Calculated properties

We ran PBEsol on Nb5Cr in Cmmm (+2% biaxial strain in the (001) plane) and found that its theoretical electronic band gap is 0.0 eV.
When ZrS in F-43m, cubic is calculated with r2SCAN, the D(E) averaged from about 0.2 eV below to about 0.2 eV above EF is 1.058 states/eV per atom, the Fermi velocity averaged over the Fermi surface is 3.607 10⁵ m/s and the relative energy E_rel (reference: P4/nmm structure) is 516.8 meV atom⁻¹.
We ran EAM (force field) on AuPd3 in Cmmm, orthorhombic (P = 4.5 GPa) and found that its mean atomic volume is 15 Å3/atom.
When α-GeSe in Pnma (-1.5% uniaxial strain along [010]) is calculated with HSE06, the theoretical electronic band gap is 1.3 eV. Experiment gives unstrained GeSe (Pnma) a band gap of 1.0 eV (single crystal, optical absorption).
We ran PBEsol+SOC on Sr2CrTaO6 in P4/mbm, tetragonal (remark: not the ground state) and found that its largest local magnetic moment (spin contribution) is 2.608 Bohr magnetons and its maximum absolute site-resolved orbital moment m_orb is 0.033 Bohr magnetons.
When ordered Hf0.25Ti0.75O2 in R-3m, rhombohedral is calculated with PBEsol, the formation energy from the elements is -3.0 eV/atom.
When C2H6Br5SeTa in Cmc21, orthorhombic is calculated with PET-OMat-S+D3(BJ) (machine-learned potential), the compression modulus is 10 GPa.
We ran PBEsol on CoAu3Cu in C2/c, monoclinic (remark: not the ground state) and found that its D(E) averaged from about 0.2 eV below to about 0.2 eV above EF is 1.082 states/eV per atom, its spin polarization ratio near the Fermi energy is -72.75 % and its largest local magnetic moment (spin contribution) is 1.681 Bohr magnetons.
We ran r2SCAN+rVV10 on TaPdTe4 in Cm, monoclinic and found that its mean distance between the tantalum site and the 6 closest atoms is 2.785 Å.
When Fe13Ge3 in Pm-3m, cubic (+3% strain along [111], no Poisson relaxation) is calculated with HSE12s, the magnetization M is 2.4 Bohr magnetons per atom.
We ran LDA on Au5Pd2Zn in I4/mmm, tetragonal and found that its theoretical electronic band gap is 0.0 eV.
We ran r2SCAN on Co4NiAl3 in P4mm, tetragonal and found that its mean atomic volume is 12 Å3/atom.
When C2H2N2O in Pnma (at 2 GPa) is calculated with PBEsol+D4, the mean atomic volume is 10 Å3/atom.
When ordered NiTe0.5Se1.5 in C2/m, monoclinic is calculated with MACE-MPA-0 (machine-learned potential) (remark: doubtful: it includes the strain energy of another functional's geometry), the total-energy difference E − E(ordered R-3m) is -23.59 meV atom⁻¹.
We ran r2SCAN on ordered CdS0.8Se0.2 in R3m, rhombohedral ((0001) in-plane biaxial strain of -1%) and found that its hole effective mass mh* harmonically averaged over directions is 0.402 m₀, its energy relative to the unstrained structure is 1.858 meV atom⁻¹ and its average in-plane stress (σxx + σyy)/2 (tensile > 0) is -0.982 GPa.
When CaAlSbS in R3m, rhombohedral is calculated with TASK, the effective mass of electrons is 0.39 m₀.